Computed values

MS0 run on Cs2Sb2OTe3 (P1) finished: formation energy = -0.78 eV per atom
LAK run on ScYN2 (Pmmm) (remark: doubtful: it includes the strain energy of another functional's geometry) finished: formation energy = -1.94 eV per atom
r2SCAN run on rhombohedral W₂GaC (R3m, No. 160) finished: formation energy = 0.09 eV per atom
r2SCAN run on rhombohedral Nb₂TaVC₄ (R3̄m, No. 166) finished: formation energy = -0.65 eV per atom
r²SCAN+D3(BJ) run on trigonal In₃Ga₃S₃TeSe₂ (P31m, No. 157) finished: formation energy = -0.61 eV per atom
PBEsol run on orthorhombic Zr₂AuCu (Cmmm, No. 65) finished: formation energy = -0.30 eV per atom
PBEsol run on tetragonal K₂Na₂Cd₄Bi₃As (I4mm, No. 107) finished: formation energy = -0.28 eV per atom
PBEsol run on tetragonal Rh₄NiPtAl₆ (I4/mmm, No. 139) finished: formation energy = -0.98 eV per atom
LAK run on tetragonal NiTa (P4/nmm, No. 129) finished: formation energy = -0.19 eV per atom
r2SCAN run on tetragonal CuYTe₂ (I4̄2d, No. 122) finished: formation energy = -0.85 eV per atom
PBEsol run on orthorhombic La₂Si₃ (Imm2, No. 44) finished: formation energy = -0.67 eV per atom
PBEsol run on CO2 (Pna21) finished: formation energy = -1.02 eV per atom
LDA run on rhombohedral YScO₃ (R3c, No. 161) (remark: doubtful: it includes the strain energy of another functional's geometry) finished: formation energy = -3.95 eV per atom
r²SCAN+SOC run on monoclinic ordered In₀.₇₅Ga₀.₂₅P₀.₅Sb₀.₅ (Cm, No. 8) finished: formation energy = -0.28 eV per atom
HSE06 run on tetragonal VGaRu₂ (P4/mmm, No. 123) finished: formation energy = -0.62 eV per atom
rMS-RPBEl run on tetragonal IrAsO₄ (I4₁md, No. 109) finished: formation energy = -0.65 eV per atom
SG4 run on orthorhombic Sc₄In₂AsTe (Cmmm, No. 65) finished: formation energy = -0.66 eV per atom
r2SCAN run on trigonal TiMn₂O₆ (P3̄1m, No. 162) (remark: not the ground state) finished: formation energy = -2.42 eV per atom
LDA run on trigonal HfMoSi₂C₄ (P3m1, No. 156) finished: formation energy = 0.09 eV per atom
PET-OMAD-S (machine-learned potential) run on orthorhombic ZrMo₃C₂N₂ (Pmmm, No. 47) finished: formation energy = -0.47 eV per atom
optB88-vdW run on monoclinic SnPt₂S₂Se₄ (C2, No. 5) finished: formation energy = -0.42 eV per atom
RPA@r²SCAN run on zinc-blende GaSb (F-43m) finished: formation energy = -0.23 eV per atom; vs expt.: formation enthalpy -45.91 kJ/mol (298 K, tin solution calorimetry)
PBEsol+D3(BJ)-ATM run on BaSnN2 (I-42d) finished: formation energy = -0.51 eV per atom
BEEF-vdW run on orthorhombic ordered Sr₀.₅Ca₀.₅Mg₂ZnSn (Amm2, No. 38) finished: formation energy = -0.30 eV per atom
r2SCAN run on monoclinic Ru₂PtCuAl₂ (C2, No. 5) finished: formation energy = -0.40 eV per atom
WC run on LaYPd2O5 (Pm) (remark: doubtful: it includes the strain energy of another functional's geometry) finished: formation energy = -2.23 eV per atom
mBEEF run on CdGa2O4 (P-42m) finished: formation energy = -1.79 eV per atom; vs expt.: CdGa2O4 (Fd-3m): formation enthalpy -324.1 kcal/mol (298 K)
LAK run on Mg4AlNbO8 (F-43m) finished: formation energy = -3.11 eV per atom
PBEsol+D3(BJ) run on hexagonal LiCdAs (P6₃mc, No. 186) finished: formation energy = -0.41 eV per atom
LDA run on Ba2LuSbO6 (Fm-3m) (remark: doubtful: it includes the strain energy of another functional's geometry) finished: formation energy = -3.11 eV per atom
MACE-MPA-0 (machine-learned potential) run on tetragonal Ti₄Ru (I4/m, No. 87) finished: formation energy = -0.32 eV per atom
PBEsol run on trigonal YSc₂Al₃N₆ (P3m1, No. 156) finished: formation energy = -1.56 eV per atom